DFT results

| compound | symmetry | case | experimental value | functional | remark | result |
|---|---|---|---|---|---|---|
| InAl2N3 | P3m1 | - | - | PBEsol | doubtful | mean electronic dielectric constant ε_∞ 5.749 |
| orthorhombic CaTiO₃ | Amm2 | - | CaTiO3 (Pnma): electronic permittivity 6 (from n squared), refractive index 2.35 (average index) | PBEsol | - | mean electronic dielectric constant ε_∞ 5.745; static refractive index n(0) averaged over directions 2.397 |
| spinel Hf₃N₄ | - | - | - | PBEsol | doubtful | mean electronic dielectric constant ε_∞ 9.500; static refractive index n(0) averaged over directions 3.082 |
| tetragonal HfZrO₄ | I4₁/a | under biaxial strain of +4.5% in the (001) plane | - | PBEsol | - | mean electronic dielectric constant ε_∞ 5.464; static refractive index n(0) averaged over directions 2.338; n_e − n_o -0.210 |
| trigonal Ga₂PAs | P3m1 | with the lattice vectors of Al₂PAs | - | PBEsol | doubtful | mean electronic dielectric constant ε_∞ 11.83 |
| tetragonal LaSc₂S₄Br | P4/mmm | sheared by +1.5% between the [001] and [100] axes | - | PBEsol | doubtful | mean electronic dielectric constant ε_∞ 6.165; static refractive index n(0) averaged over directions 2.483 |
| Föppl-structure LiO | - | under biaxial strain of -0.75% in the (0001) plane | - | LDA | - | mean electronic dielectric constant ε_∞ 3.213; static refractive index n(0) averaged over directions 1.792; n_e − n_o 0.339 |
| wurtzite ZnSe | - | - | ZnSe (F-43m): electronic permittivity 5.9 | PBEsol | doubtful | mean electronic dielectric constant ε_∞ 7.332 |
| tetragonal Zn₄TeSe₂S | P-42m | - | - | PBEsol | doubtful | mean electronic dielectric constant ε_∞ 7.737; static refractive index n(0) averaged over directions 2.781 |
| trigonal Cd₂ZnS₂Se | P3m1 | uniaxial [11-20] strain of +1.2% | - | PBE | doubtful | mean electronic dielectric constant ε_∞ 6.720; static refractive index n(0) averaged over directions 2.592 |
| orthorhombic TiSiO₄ | Cmmm | - | - | LDA | doubtful | mean electronic dielectric constant ε_∞ 5.789; static refractive index n(0) averaged over directions 2.406 |
| tetragonal HfTiO₄ | I-4m2 | - | HfTiO4 (orthorhombic, Pbcn): refractive index 2.08 (film, at 550 nm, as deposited, XPS Hf:Ti 0.48:0.52) | LDA | - | mean electronic dielectric constant ε_∞ 5.390; static refractive index n(0) averaged over directions 2.322; n_e − n_o -0.144 |
| monoclinic YAlN₂ | C2/m | - | - | r2SCAN | - | mean electronic dielectric constant ε_∞ 5.440; static refractive index n(0) averaged over directions 2.332 |
| rock-salt PbTe | - | uniaxial [001] strain of -1% | unstrained PbTe (Fm-3m): electronic permittivity 32.8 (low temperature), refractive index 5.73 (extrapolated to infinite wavelength) | PBE | doubtful | mean electronic dielectric constant ε_∞ 26.69; static refractive index n(0) averaged over directions 5.166 |
| trigonal InAlN₂ | P3m1 | under biaxial strain of +0.5% in the (0001) plane | - | PBEsol | doubtful | mean electronic dielectric constant ε_∞ 6.362 |
| wurtzite AlAs | - | under biaxial strain of +3% in the (0001) plane | unstrained AlAs (sphalerite, F-43m): electronic permittivity 8.16 (extrapolated to high frequency) | LDA | doubtful | mean electronic dielectric constant ε_∞ 9.772 |
| trigonal Cd₂SSe | P3m1 | - | - | PBE | doubtful | mean electronic dielectric constant ε_∞ 7.095 |
| BaCd2P2 | P-3m1 | - | - | PBE | doubtful | mean electronic dielectric constant ε_∞ 12.38; static refractive index n(0) averaged over directions 3.519 |
| trigonal Hf₂Si₃C₅ | P3m1 | under biaxial strain of +1% in the (11-20) plane | - | PBEsol | doubtful | mean electronic dielectric constant ε_∞ 11.01; static refractive index n(0) averaged over directions 3.318 |
| Ba2HfO4 | I4/mmm | - | - | PBEsol | - | mean electronic dielectric constant ε_∞ 4.456 |
| tetragonal YPaO₄ | I4₁/amd | (001) biaxial strain, ε_∥ = +4.5%, ε_⊥ = 0 | - | r2SCAN | - | mean electronic dielectric constant ε_∞ 5.067; static refractive index n(0) averaged over directions 2.251; n_e − n_o 0.013 |
| wurtzite CdS | - | under biaxial strain of +2% in the (0001) plane | unstrained CdS (wurtzite, P63mc): electronic permittivity 5.31, refractive index 2.529 | PBEsol | doubtful | mean electronic dielectric constant ε_∞ 6.321; static refractive index n(0) averaged over directions 2.514 |
| cubic AlN | Fm-3m | under biaxial strain of -2% in the (111) plane | unstrained AlN (P63mc): electronic permittivity 4.6, refractive index 2.19 (at 589 nm) | PBE | - | mean electronic dielectric constant ε_∞ 4.943; static refractive index n(0) averaged over directions 2.223; n_e − n_o 0.031 |
| rock-salt BaTe | Fm-3m | - | electronic permittivity 5.66 (rock-salt), refractive index 2.44 (cubic, at 589 nm, 298 K) | LDA | - | mean electronic dielectric constant ε_∞ 6.571; static refractive index n(0) averaged over directions 2.563; n_e − n_o 0.000 |
| cubic CsCdCl3 | Pm-3m | - | CsCdCl3 (P63/mmc): refractive index 1.737 (at 589 nm, in the basal plane, grain immersion in white light) | PBE | - | mean electronic dielectric constant ε_∞ 3.485; static refractive index n(0) averaged over directions 1.867; n_e − n_o 0.000 |
| Al2AsP | P-4m2 | - | - | PBE+D3(BJ) | - | mean electronic dielectric constant ε_∞ 8.831 |
| RbCl | Pm-3m | - | RbCl (Fm-3m): electronic permittivity 2.19, refractive index 1.549 (at 300 nm) | PBEsol | - | mean electronic dielectric constant ε_∞ 2.752; static refractive index n(0) averaged over directions 1.659; n_e − n_o 0.000 |
| In3AlP4 | P-4m2 | - | - | PBEsol | doubtful | mean electronic dielectric constant ε_∞ 10.53; static refractive index n(0) averaged over directions 3.246 |
| O3-NaCoO₂ | - | +3% strain along the [1-100] axis, no transverse cell relaxation | - | PBEsol | doubtful | mean electronic dielectric constant ε_∞ 8.575; static refractive index n(0) averaged over directions 2.928 |
| Li3Ag2F5 | Immm | - | - | PBEsol | doubtful | mean electronic dielectric constant ε_∞ 3.499 |
| cubic perovskite KZnF₃ | - | uniaxial [001] strain of -1.6% | unstrained KZnF3 (Pm-3m): electronic permittivity 2.17 (single crystal, infrared reflectivity at room temperature), refractive index 1.53 (at 589 nm) | AM05 | - | mean electronic dielectric constant ε_∞ 2.365; static refractive index n(0) averaged over directions 1.538; n_e − n_o -0.001 |